Simulation summary

crystal & symmetry & system & measured & theory & remark & result \\
\hline
NbSiC2 & P3m1, No. 156 & - & - & DFT (PBEsol) & - & minimum optical phonon frequency ω_min at the Γ point (imaginary modes negative) 142.9 cm⁻¹ \\
Ca3NSb & Pm-3m, No. 221 & - & - & PW91 & - & calculated lowest direct bandgap 0.391 eV \\
TaNbSi & P3m1 & - & - & MACE-MPA-0 (machine-learned potential) & - & polycrystalline shear modulus in the Voigt-Reuss-Hill approximation 26.85 GPa; aggregate Young's modulus Y (VRH) 76.00 GPa; elastic modulus C11 171.0 GPa; elastic modulus C12 110.6 GPa; elastic modulus C13 156.2 GPa; elastic modulus C33 259.7 GPa \\
spinel Mg2SiO4 & - & (001) biaxial strain, ε = -0.8% & - & rigid-ion Morse (force field) & - & ΔE vs. the undeformed cell 1.271 meV atom⁻¹; mean in-plane stress σ∥ (positive = tensile) -2.672 GPa \\
Cu2InSb & P-6m2, No. 187 & - & - & optB88-vdW & - & V/N 20.0 Å³ per atom \\
In2Li3 & R-3m, No. 166 & - & volume = 19.18 Å³/atom (diffraction) & PET-OMAD-S (machine-learned potential) & - & V/N 18.4 Å³ per atom \\
AlBN2 & R3m, No. 160 & (11-20) biaxial strain, ε = -3% & - & DFT (PBEsol) & - & polycrystalline shear modulus in the Voigt-Reuss-Hill approximation 136.7 GPa; aggregate Young's modulus Y (VRH) 354.4 GPa; ΔE vs. the undeformed cell 28.04 meV atom⁻¹; mean in-plane stress σ∥ (positive = tensile) -18.76 GPa; Hill-averaged Poisson ratio 0.296 \\
tetragonal Cu2BaS2 & - & (001) biaxial strain, ε = +3% & - & DFT (PBE) & - & ΔE vs. the undeformed cell 11.35 meV atom⁻¹; mean in-plane stress σ∥ (positive = tensile) 3.037 GPa \\
NaCl-type CdS & - & - & CdS (P63mc): band gap = 2.4 eV (bulk) & GW (G₀W₀@PBE) & - & calculated lowest direct bandgap 2.867 eV \\
AlIn2NAs2 & I-4m2, No. 119 & - & - & PET-OMAD-S (machine-learned potential) & - & polycrystalline shear modulus in the Voigt-Reuss-Hill approximation 36.20 GPa; aggregate Young's modulus Y (VRH) 93.93 GPa; elastic modulus C11 140.3 GPa; elastic modulus C12 35.59 GPa; elastic modulus C13 59.56 GPa; elastic modulus C33 106.3 GPa \\
rock-salt ScSe & Fm-3m & +0.75% uniaxial strain along [110] & - & DFT (PBEsol) & doubtful & electron-phonon interaction constant lambda 1.127; electron mean free path at 300 K 1.992 nm \\
HfTaC2 & P4/mmm, No. 123 & with the lattice vectors of TaNbC2 & unstrained HfTaC2 (alloy, Fm-3m): Young's modulus = 549 GPa (95.7% dense) & PET-OMAD-S (machine-learned potential) & - & polycrystalline shear modulus in the Voigt-Reuss-Hill approximation 189.1 GPa; aggregate Young's modulus Y (VRH) 476.8 GPa; elastic modulus C11 571.5 GPa; elastic modulus C12 301.0 GPa; elastic modulus C13 125.2 GPa; elastic modulus C33 746.2 GPa \\
Ti2CuRu & P4/mmm, No. 123 & - & - & MACE-MPA-0 (machine-learned potential) & - & enthalpy of formation -0.39 eV per atom \\
fluorite CdF2 & - & (001) biaxial strain, ε = +1.6% & unstrained CdF2 (Fm-3m): smallest direct gap = 8.7 eV & DFT-LDA & - & calculated lowest direct bandgap 3.278 eV \\
WMoGe & R3m & - & - & DFT (PBEsol) & - & elastic modulus C13 161.8 GPa; elastic modulus C33 389.3 GPa; elastic modulus C44 37.89 GPa; directionally averaged bare plasma frequency 3.826 eV; ωp (basal plane) 4.063 eV; c-axis Drude plasma frequency 3.302 eV \\
ScNiSb & F-43m & on the lattice of LuNiSb & - & DFT-LDA & - & net magnetization 0.00 Bohr magnetons per atom \\